rock-salt CaO was studied in optB88-vdW, where its elastic stiffness c33 equals 228 GPa, its elastic stiffness c44 equals 76.9 GPa and its elastic stiffness c66 equals 76.9 GPa. In the lab, CaO (Fm-3m) shows a C44 of 80 GPa (Brillouin scattering).
Within DD-RSH-CAM with spin-orbit coupling, kesterite-type Cu₂ZnGeS₄ (structure from r2SCAN relaxation) is found to have a computed E_gap of 2.4 eV. In experiments on it, the band gap is 2.11 eV (10 K, optical transmission).
α-Rh₂O₃ was studied in vdW-DF2, where its E_f equals -1.0 eV/atom. In the lab, Rh2O3 (phase not stated) shows a formation enthalpy of -383 kJ/mol, or -0.7939 eV/atom (298 K).
Within optB86b-vdW, strontiofluorite (SrF₂) is found to have an elastic stiffness c33 of 123 GPa, an elastic stiffness c44 of 31.4 GPa and an elastic stiffness c66 of 31.4 GPa. As measured, it has a C44 of 31.7 GPa (single crystal).